{"formula": "CuLaO3", "sg": "Ama2", "xc": "SevenNet-l3i5 (machine-learned potential)", "Voigt–Reuss–Hill shear modulus [GPa]": 42.95, "Young's modulus (Voigt–Reuss–Hill average) [GPa]": 114.2, "Poisson's ratio (Hill)": 0.330, "polycrystalline longitudinal sound velocity [km/s]": 5.368, "polycrystalline shear wave velocity [km/s]": 2.704, "Debye temperature derived from elastic moduli [K]": 373.1}
{"formula": "NbOBrI2", "sg": "C2/m", "case": "+1% biaxial strain in the (010) plane, other dimensions held", "xc": "HSE06+D3(BJ)", "calculated lowest direct band-gap energy E_dir [eV]": 1.444}
{"formula": "CuMn4V5", "sg": "P4/mmm", "xc": "AM05", "D(E) averaged from about 0.2 eV below to about 0.2 eV above E_F [states/eV per atom]": 0.578}
{"formula": "FeNb8", "sg": "Fmmm", "case": "at 2 GPa", "xc": "MEAM (force field)", "cell volume per atom [Å^3/atom]": 17.0}
{"formula": "FeSeO", "sg": "P21/c", "case": "-2.4% biaxial strain in the (100) plane", "xc": "DFT-HSE06", "lattice constant a [Å]": 5.378, "b lattice parameter [Å]": 5.111, "lattice parameter c [Å]": 5.222, "volumetric mass density [g/cm³]": 7.163, "average nearest-neighbour interatomic distance [Å]": 1.904, "min. Se–1NN distance [Å]": 1.839}
{"formula": "BiK3As6Se12", "sg": "P-3", "xc": "MS1", "calculated lowest direct band-gap energy E_dir [eV]": 1.899}
{"formula": "Co2Al2Si", "sg": "P-3m1", "xc": "SCAN", "remark": "doubtful: it includes the strain energy of another functional's geometry", "formation energy per atom [eV per atom]": -0.54}
{"formula": "Rb2CoF4", "sg": "I4/mmm", "case": "-2% uniaxial strain along [110]", "xc": "PBEsol+DMFT", "calculated bandgap [eV]": 6.00}
{"formula": "Al2In3P2N2As", "sg": "Pm", "case": "+2% uniaxial strain along [001]", "xc": "DFT-r2SCAN", "E_strained − E_unstrained [meV atom⁻¹]": 3.465, "σ_uniaxial (tensile > 0) [GPa]": 2.926}
{"formula": "ordered Ba0.5Ca0.5Cu4Sb2", "sg": "C2/m", "xc": "MACE-MPA-0 (machine-learned potential)", "cell volume per atom [Å^3/atom]": 20.6}
{"formula": "IrTa4", "sg": "I4/m", "xc": "HSEsol", "remark": "without LO-TO splitting", "highest Γ-point phonon frequency [1/cm]": 210}
{"formula": "Ag2CuF4", "sg": "Cmce", "case": "+0.5% biaxial strain in the (001) plane", "xc": "PBEsol+DMFT", "largest persistent d-electron local moment in the paramagnet [μB]": 0.938, "largest equal-time local magnetic moment of any d shell [μB]": 0.981}
{"formula": "NiV", "sg": "Pm-3m", "xc": "DFT-HSE06", "cell volume per atom [Å^3/atom]": 12.6}
{"formula": "MoTa7", "sg": "I4/mmm", "xc": "DFT-r2SCAN", "cell volume per atom [Å^3/atom]": 17.7}
{"formula": "FeTa6Sb2", "sg": "P-62m", "xc": "DFT-PBEsol", "lattice constant a [Å]": 7.321, "lattice parameter c [Å]": 3.416, "volumetric mass density [g/cm³]": 14.51, "average nearest-neighbour interatomic distance [Å]": 2.667}
{"formula": "Pt3Mn", "sg": "P63/mmc", "case": "on the lattice of MnFe3", "xc": "PET-OMat-S (machine-learned potential)", "Voigt–Reuss–Hill shear modulus [GPa]": 304.4, "Young's modulus (Voigt–Reuss–Hill average) [GPa]": 838.1, "C11 [GPa]": 1567, "C12 [GPa]": 989.3, "C13 [GPa]": 833.8, "C33 [GPa]": 1752}
{"formula": "K3SbO4", "sg": "P-43n", "xc": "DFT-r2SCAN", "calculated bandgap [eV]": 3.29}
{"formula": "RhAu3Cu4", "sg": "I4/mmm", "xc": "DFT-r2SCAN", "D(E) averaged from about 0.2 eV below to about 0.2 eV above E_F [states/eV per atom]": 0.347, "Voigt–Reuss–Hill shear modulus [GPa]": 46.02, "Young's modulus (Voigt–Reuss–Hill average) [GPa]": 126.6, "C11 [GPa]": 238.6, "C12 [GPa]": 115.4, "C13 [GPa]": 161.0}
{"formula": "Pd2PtFe2Mn", "sg": "P2/m", "xc": "PET-OMat-S (machine-learned potential)", "remark": "not the ground state", "minimum optical phonon frequency ω_min at the Γ point (imaginary modes negative) [1/cm]": 57.90}
{"formula": "NbRb3CO8", "sg": "Cm", "xc": "HSE06+BSE", "binding energy E_b of the lowest-energy direct exciton [eV]": 3.732}
{"formula": "YBa5C6", "sg": "C2/m", "case": "-1.5% uniaxial strain along [010]", "xc": "optB88-vdW", "D(E) averaged from about 0.4 eV below to about 0.4 eV above E_F [states/eV per atom]": 1.130}
{"formula": "B19 AuTi martensite", "xc": "DFT-r2SCAN", "lattice constant a [Å]": 4.604, "b lattice parameter [Å]": 2.983, "lattice parameter c [Å]": 4.923, "volumetric mass density [g/cm³]": 12.02, "average nearest-neighbour interatomic distance [Å]": 2.832, "min. Au–1NN distance [Å]": 2.832, "lab value": "a = 4.6, b = 2.93, c = 4.85 Å (powder, X-ray diffraction, on the paper's own axes)"}
{"formula": "In2Ni5Co", "sg": "I4/mmm", "xc": "optB88-vdW", "D(E) averaged from about 0.2 eV below to about 0.2 eV above E_F [states/eV per atom]": 1.101, "near-E_F spin polarization [%]": -67.47, "largest single-site spin moment (m_max) [μB]": 1.277}
{"formula": "V5MnOs4", "sg": "P4/mmm", "xc": "DFT-r2SCAN", "formation energy per atom [eV per atom]": -0.28}
{"formula": "Al4CuRu", "sg": "C2/m", "xc": "MN15-L", "D(E) averaged from about 0.2 eV below to about 0.2 eV above E_F [states/eV per atom]": 0.195}
{"formula": "Ni3GeSe4", "sg": "Pc", "xc": "MACE-MPA-0 (machine-learned potential)", "polycrystalline shear wave velocity [km/s]": 1.541, "Debye temperature derived from elastic moduli [K]": 192.2}
{"formula": "CuRuSc2", "sg": "Fm-3m", "xc": "DFT-HSE06", "C44 [GPa]": 55.26, "Poisson's ratio (Hill)": 0.319, "polycrystalline longitudinal sound velocity [km/s]": 5.464, "polycrystalline shear wave velocity [km/s]": 2.816, "Debye temperature derived from elastic moduli [K]": 367.8}
{"formula": "Cu6Ni", "sg": "C2/m", "case": "+1.5% uniaxial strain along [010]", "xc": "r2SCAN+rVV10", "D(E) averaged from about 0.2 eV below to about 0.2 eV above E_F [states/eV per atom]": 0.406, "E_strained − E_unstrained [meV atom⁻¹]": 1.074, "σ_uniaxial (tensile > 0) [GPa]": 1.962}
{"formula": "SnAg2Mg", "sg": "P4/mmm", "xc": "DFT-r2SCAN", "lattice constant a [Å]": 4.298, "lattice parameter c [Å]": 4.206, "volumetric mass density [g/cm³]": 7.668, "average nearest-neighbour interatomic distance [Å]": 3.007}
{"formula": "Mo2W3Ta3", "sg": "Immm", "case": "-1.2% uniaxial strain along [001]", "xc": "DFT-r2SCAN", "lattice constant a [Å]": 3.214, "b lattice parameter [Å]": 4.577, "lattice parameter c [Å]": 17.88, "volumetric mass density [g/cm³]": 16.24, "average nearest-neighbour interatomic distance [Å]": 2.720, "min. Ta–1NN distance [Å]": 2.758}
{"formula": "Ta8Nb2MoW", "sg": "I4/mmm", "xc": "DFT-r2SCAN", "calculated bandgap [eV]": 0.00}
{"formula": "C30H10F6N2O4S2", "sg": "P21/c", "xc": "HSE06+D3(BJ)", "remark": "without LO-TO splitting", "highest Γ-point phonon frequency [1/cm]": 3250}